When orthorhombic ordered In0.8Ga0.2As (Imm2) (-3% axial strain in the [100] direction) is calculated with DFT (r2SCAN) (remark: without LO-TO splitting), the ω_max(Γ) is 249 1/cm. Experiment gives unstrained In0.8Ga0.2As (alloy, F-43m) a highest zone-centre phonon of 250 cm⁻¹ (far-infrared reflectivity). We ran mBEEF on hexagonal ScZrAg4Ga2 (P-6m2) and found that its density of states within about 0.2 eV of the Fermi energy is 0.276 states/eV per atom. We ran DFT-PBEsol on tetragonal La3AuCu2 (P4/mmm) and found that its K0 is 64 GPa. We ran DFT-PBEsol on cubic Ca2ScAuO6 (Fm-3m) (remark: doubtful) and found that its electron effective mass m* is 0.51 m0.